First-principles data

Q: What does PET-OMat-S (machine-learned potential) give for monoclinic Al3 Ga3 N4 P2 [Cm, no. 8]?
A: The bulk modulus is 133 GPa.

Q: What does optB88-vdW give for rhombohedral Ca1 O3 Sn1 [R-3, no. 148]?
A: The electron effective mass is 0.39 electron masses.

Q: What does GGA-PBE give for tetragonal Er12 Mn2 Sn3 [I4/mmm, no. 139]?
A: The lattice constant a is 9.592 Å and the lattice constant c is 9.836 Å.

Task: estimate the optB88-vdW result for hexagonal Au1 Mg3 [P63/mmc, no. 194] ((0001) in-plane biaxial strain of +1.6%).
Answer: density of states within about 0.2 eV of the Fermi level 0.276 states/eV per atom, energy relative to the unstrained cell 4.612 meV/atom and mean in-plane stress, positive in tension 2.182 GPa

Q: What does PET-MAD-S 1.6 (machine-learned potential) give for rhombohedral Al1 In1 N1 Sb1 [R3m, no. 160] (-2.25% [1-100] uniaxial strain, lateral dimensions fixed)?
A: The energy relative to the unstrained cell is 3.485 meV/atom and the uniaxial stress, positive in tension is -2.403 GPa.

Task: estimate the GFN1-xTB (tight binding) result for a sheet of Mo1 S3 Se1 W1 (uniaxially strained in-plane by +1.6%, normal to a shortest lattice vector, remaining dimensions unchanged).
Answer: hole mass (harmonic mean over directions) 1.318 m_e, energy relative to the unstrained cell 2.302 meV/atom and uniaxial stress, positive in tension 1.478 N/m

Q: What does GGA-PBE give for trigonal S1 Se1 Zn2 [P3m1, no. 156] (uniaxial strain ∥ [11-20]: +0.75%) (remark: without LO-TO splitting)?
A: The highest zone-center phonon is 284 cm⁻¹.

Task: estimate the GLLB-SC result for orthorhombic Nb1 O5 Ta1 [Pmm2, no. 25] (sheared by +3.6% between the [100] and [010] axes).
Answer: calculated smallest direct gap 4.798 eV

Task: estimate the LDA result for hexagonal Mo2 Re1 S8 W1 [P-6m2, no. 187] ((0001) in-plane biaxial strain of -1.2%).
Answer: density of states within about 0.4 eV of the Fermi level 0.241 states/eV per atom

Task: estimate the GGA-PBE result for Ge2N2O [C2/m].
Answer: bulk modulus 185 GPa

Task: estimate the PET-OMAD-S (machine-learned potential) result for rhombohedral As1 Bi1 K4 Zn1 [R3m, no. 160] ((10-10) in-plane biaxial strain of +0.5%).
Answer: volume 39.7 Å³ per atom

Task: estimate the GGA-PBEsol result for ZrTiO4 [Cm] (+0.8% uniaxial strain along [010]).
Answer: longest distance from O to its first shell of neighbours 2.289 Å and mean transverse strain -0.215 %

Task: estimate the PET-OMat-S (machine-learned potential) result for cubic Li3 Te4 V1 [Pm-3m, no. 221].
Answer: formation energy 0.03 eV per atom

Q: What does rev-vdW-DF2 give for trigonal Mo3 Nb1 S7 Se1 [P3m1, no. 156] ((0001) in-plane biaxial strain of +0.5%) (remark: doubtful)?
A: The density of states within about 0.4 eV of the Fermi level is 0.190 states/eV per atom.

Task: estimate the GFN1-xTB (tight binding) result for wurtzite AlAs [P63mc].
Answer: volume 21.7 Å³ per atom
When AlAs (F-43m) is measured, the volume is 22.67 Å³/atom (diffraction).

Task: estimate the MACE-MPA-0 (machine-learned potential) result for orthorhombic Na2 O3 Sb2 Se1 [Imm2, no. 44].
Answer: lowest optical phonon at the zone centre (negative if imaginary) -322.2 cm⁻¹

Q: What does GGA-PBE give for C40 CrSi2 ((0001) in-plane biaxial strain of -0.75%) (remark: without LO-TO splitting)?
A: The highest zone-center phonon is 471 cm⁻¹.
Measurements on unstrained CrSi2 (P6422) find a highest zone-centre phonon of 456 cm⁻¹ (single crystal, 295 K, circularly polarised Raman).

Task: estimate the GGA-PBE result for trigonal B2 N1 P1 [P3m1, no. 156].
Answer: volume 8.9 Å³ per atom

Q: What does Tersoff (force field) give for rhombohedral Ge3 Si7 [R3m, no. 160]?
A: The elastic constant C44 is 47.81 GPa, the Poisson's ratio (Hill average) is 0.252, the Vickers hardness (empirical estimate) is 8.130 GPa, the longitudinal speed of sound in a polycrystal is 7.001 km/s, the transverse speed of sound in a polycrystal is 4.031 km/s and the elastic Debye temperature is 484.8 K.

Q: What does PET-MAD-S 1.6 (machine-learned potential) give for orthorhombic Ba1 O6 Sr1 Ti2 [Amm2, no. 38] ((001) in-plane biaxial strain of +3%)?
A: The energy relative to the unstrained cell is 19.83 meV/atom and the mean in-plane stress, positive in tension is 8.274 GPa.

Q: What does GGA-PBEsol give for β-SbO2 (uniaxial strain ∥ [100]: -3%)?
A: The lattice constant a is 11.71 Å, the lattice constant b is 4.912 Å, the lattice constant c is 5.430 Å, the density is 6.768 g/cm³, the mean distance to the nearest neighbour is 1.995 Å and the shortest distance from Sb to its first shell of neighbours is 1.975 Å.
Experimentally, SbO2 (C2/c) has a = 12.061, b = 4.836, c = 5.383 Å (single crystal, single-crystal X-ray diffraction, on the paper's own axes). Experimentally, unstrained SbO2 (phase not stated) has a density of 6.643 g/cm³ (powder, specific gravity, heated for 42 h).

Task: estimate the PW91 result for 3R-CaSi2 [R-3m, no. 166] (+2.4% (0001) biaxial strain, out-of-plane dimension fixed).
Answer: density of states within about 0.2 eV of the Fermi level 0.235 states/eV per atom and mean Fermi velocity 4.105 10⁵ m/s

Task: estimate the r2SCAN+rVV10 result for θ-Ni2Si [P63/mmc, no. 194].
Answer: density of states within about 0.2 eV of the Fermi level 0.546 states/eV per atom

Q: What does GGA-PBEsol give for tetragonal N4 Ti1 Zr3 [I4/mmm, no. 139]?
A: The formation energy is -1.92 eV per atom.

Task: estimate the GGA-PBEsol result for Ca2AuN [Fm-3m] (at 2.5 GPa).
Answer: calculated smallest direct gap 0.613 eV

Task: estimate the HSE06@PBE result for t-Se.
Answer: calculated band gap 1.62 eV
When it is measured, the band gap is 1.85 eV.

Task: estimate the HSE06+D3(BJ) result for a sheet of Al2NCl (+1.5% biaxial strain in its plane).
Answer: ionization energy 5.97 eV

Task: estimate the GGA-PBEsol result for orthorhombic Ge1 Si1 [Pmma, no. 51].
Answer: calculated smallest direct gap 0.495 eV

Task: estimate the GGA-PBE result for monoclinic La4 O9 Y2 [C2/m, no. 12] ((001) in-plane biaxial strain of +1%) (remark: doubtful).
Answer: hole mass (harmonic mean over directions) 1.476 m_e

Task: estimate the PBE+D3(BJ) result for tetragonal Ca1 Li4 N2 [I41/amd, no. 141] (+2.4% (001) biaxial strain, out-of-plane dimension fixed).
Answer: energy relative to the unstrained cell 7.332 meV/atom and mean in-plane stress, positive in tension 3.697 GPa

Task: estimate the GGA-PBEsol result for tetragonal Mg1 Nb1 O6 Ta1 [P-421m, no. 113].
Answer: hole mass (harmonic mean over directions) 1.890 m_e

Task: estimate the r2SCAN+rVV10 result for RuCo3Si4 [R3] (+2% biaxial strain in the (0001) plane, other dimensions held).
Answer: density of states within about 0.2 eV of the Fermi level 0.448 states/eV per atom, spin polarisation near the Fermi level -36.27 % and largest spin moment on one atom 0.828 μB